Simulation summary

We ran DFT-PBEsol on a N substitutional on O (next to 2 Zr) in Ba2 Hf1 O6 Zr1 (No. 123) (site fraction 1/18) and found that its M<sub>tot</sub> per cell is 1 μB and its highest spin moment of any atom is 0.483 μB. When HfGe<sub>2</sub> (hafnium digermanide) (No. 63) is calculated with DFT-PBE, the V/N is 18.3 A^3/atom. Experiment gives it a volume of 18.03 Å³/atom (diffraction). When a 2D form of ordered MoSe<sub>1.5</sub>Te<sub>0.5</sub> (No. 8) (2-layer stack) is calculated with DFT-PBE (remark: doubtful), the electron affinity is 3.60 eV. When a (11-20) slab of Al1 Hg1 In1 O4 (No. 160) (8.4 Å slab) is calculated with DFT-PBE, the mean NN distance is 1.933 Å, the extent of the slab's atomic coordinates along the surface normal is 8.322 Å and the min. internuclear distance is 1.748 Å. When a Ge substitutional on In in Cu1 In2 S4 (No. 141) (site fraction 1/8) is calculated with SevenNet-0 (machine-learned potential), the ΔE<sub>sub</sub> is 0.37 eV. We ran PET-OMat-S (machine-learned potential) on a neutral Zn vacancy defect (site 2 of 3) in Mg1 Se6 Zn5 (No. 25) (supercell size: 24 atoms, reference: pure elements) and found that its formation enthalpy is 3.30 eV. When a (111) slab of In (indium metal) (No. 229) (5.5 Å slab) is calculated with PET-OMAD-S (machine-learned potential), the surface formation energy is 0.47 J/m^2. In experiments on In (I4/mmm), the mean surface energy is 0.674 J/m² (high temperature, near melting point). When InFeO3 (P63/mmc) is calculated with DFT (LDA), the DOS within ~0.4 eV of E<sub>F</sub> is 0.542 states/eV per atom, the spin polarization near the Fermi level is -74.70 % and the highest spin moment of any atom is 2.247 μB. We ran DFT-r2SCAN on a (100) slab of D023 titanium trialuminide (9.7 Å slab) and found that its work function Φ is 4.42 eV. We ran DFT-PBE on a film with its surfaces parallel to the (100) planes of ordered Zr<sub>0.5</sub>Ti<sub>0.5</sub>Si (film thickness ~7 Å, plane indexed on the ordered lattice, Hf replacing the outermost Ti atoms) and found that its calculated E<sub>g</sub> is 0.00 eV. We ran MACE-MPA-0 (machine-learned potential) on B2 Co1 Fe3 (No. 42) and found that its bulk elastic modulus is 233 GPa. When Zr4Pd2O (Fd-3m) is calculated with SCAN (remark: doubtful), the DOS within ~0.4 eV of E<sub>F</sub> is 0.879 states/eV per atom.